UAu2 (P6/mmm): calculated and measured properties

Volume
- calculated, r²SCAN: 20.91 Å³/atom
- measured: 20.31 Å³/atom (diffraction)